DFT results

Calculations on Au2AgSb (#187) with PBE (remark: doubtful: it includes the strain energy of another functional's geometry) yield a formation energy per atom of 0.06 eV atom⁻¹.
Calculations on ordered Hf0.75Ti0.25O2 (#215) with MACE-MPA-0+D3(BJ) (machine-learned potential) yield a longitudinal acoustic velocity (polycrystalline average) of 5.530 km s⁻¹, a polycrystalline shear wave velocity of 2.022 km s⁻¹ and an elastic-constant Debye temperature TD of 310.1 K.
Calculations on AlBN2 (Pmc21) (+3% uniaxial strain along [100]) with LDA (remark: doubtful) yield a hole eff. mass (directional harmonic avg.) of 1.105 m0.
Calculations on ordered MoSe1.25Te0.75 (#6) (-0.5% biaxial strain in the (001) plane) with PBE+D3(BJ) (remark: doubtful) yield a direction-averaged optical dielectric constant of 15.79 and a n_avg (long-wavelength limit, mean over directions) of 3.974.
Calculations on CuAu-type NaBi with optB88-vdW yield a volume of 29.0 Å³ per atom.
Measurements on HfSiO4 (phase not stated) find an electronic permittivity of 3.8. With PBE, we obtain for HfSiO4 (I41md) a min. optical phonon freq. at Γ (imag. as negative) of -192.0 cm⁻¹, a direction-averaged optical dielectric constant of 4.321, a n_avg (long-wavelength limit, mean over directions) of 2.079 and an optical anisotropy Δn (ne − no) of 0.074.
Calculations on IrRhCo2 (#166) (+0.75% shear strain between [0001] and [1-100]) with SevenNet-0 (machine-learned potential) yield an elastic strain energy of 0.116 meV atom⁻¹ and a stress in shear of 0.398 GPa.
Calculations on TaW2Mo3N6 (#156) (+1.5% biaxial strain in the (11-20) plane, other dimensions held) with PBEsol yield an average nearest-neighbor distance ⟨dNN⟩ of 1.999 angstrom, a minimum first-shell distance around Mo of 1.979 angstrom and a distance from molybdenum to the furthest atom in its first coordination sphere of 2.071 angstrom.
With r2SCAN, we obtain for Zr2AlC MAX phase (+1% uniaxial strain along [0001]) an average Poisson strain of -0.184 %.
Experimentally, SrCoO3 (cubic perovskite, Pm-3m) has an ordered moment of 2.5 μB (single crystal, for Co, high-pressure synthesis). Calculations on cubic perovskite SrCoO3 (Pm-3m) (-1% biaxial strain in the (111) plane) with PBEsol yield an electronic DOS in a window of about ±0.2 eV centered on the Fermi energy of 0.655 states/eV per atom, a spin polarisation near the Fermi level of -74.96 %, a maximum local spin moment of 1.813 μB, an elastic strain energy of 2.605 meV atom⁻¹ and a direction-averaged in-plane stress σip (positive for tension) of -3.634 GPa.
With r2SCAN, we obtain for ordered In0.75Ga0.25Sb0.25P0.75 (#160) (-1.5% biaxial strain in the (0001) plane) a min. optical phonon freq. at Γ (imag. as negative) of 57.15 cm⁻¹.
With HSE06@PBE, we obtain for a sheet of Ga4TeSeS2 (remark: doubtful) a CBM depth below vacuum of 3.85 eV.
Calculations on Na2Ca6BiSbO12 (#148) with PBE+D3 (remark: doubtful: it includes the strain energy of another functional's geometry) yield a formation energy per atom of -2.46 eV atom⁻¹.
In experiments on MnSeO4 (Pnma), the volume is 13.39 Å³/atom (diffraction). With RPBE+U, we obtain for MnSeO4 (manganese selenate) (#63) (spins ferromagnetic) a volume of 14.7 Å³ per atom.
Calculations on ScV2N2Br (#187) (+1.5% uniaxial strain along [1-100]) with PBEsol yield a unit-cell edge length a of 3.102 angstrom, a lattice parameter c of 9.255 angstrom, a calculated density of 5.534 g/cm^3, an average nearest-neighbor distance ⟨dNN⟩ of 2.087 angstrom, a minimum first-shell distance around V of 1.976 angstrom and a distance from vanadium to the furthest atom in its first coordination sphere of 1.990 angstrom.
With PBEsol, we obtain for BSb (boron antimonide) (#216) an εs of 11.9.
With rigid-ion Morse (force field), we obtain for ordered Mg0.5Zn0.5O (#166) (-1.5% biaxial strain in the (0001) plane) a volume of 9.1 Å³ per atom.
With PBEsol, we obtain for VNb2TaO8 (#35) a net magnetic moment μ of 0.26 μB per atom.
When unstrained SnO2 (P42/mnm) is measured, the volume is 11.91 Å³/atom (diffraction). Calculations on anatase-type tin dioxide (-2% uniaxial strain along [110]) with rigid-ion Morse (force field) yield a volume of 13.2 Å³ per atom.
With PBE, we obtain for Co3NiSi8 (#221) (-4.5% biaxial strain in the (110) plane, other dimensions held) a calculated bandgap energy of 0.00 eV.
With PBEsol+D3(BJ), we obtain for NaZnHBr2 (#47) a formation energy per atom of -1.00 eV atom⁻¹.
With MACE-MPA-0 (machine-learned potential), we obtain for NiPbS2 (#164) (remark: doubtful: it relaxed to a cell whose proportions differ from the given one's by over 8%) a volume of 19.2 Å³ per atom.
Calculations on PbZrO3 (lead zirconate) (#38) (-3% biaxial strain in the (001) plane) with GLLB-SC yield a hole eff. mass (directional harmonic avg.) of 0.700 m0.
With MACE-MPA-0 (machine-learned potential), we obtain for Ba3PbS4 (#221) a volume of 32.0 Å³ per atom.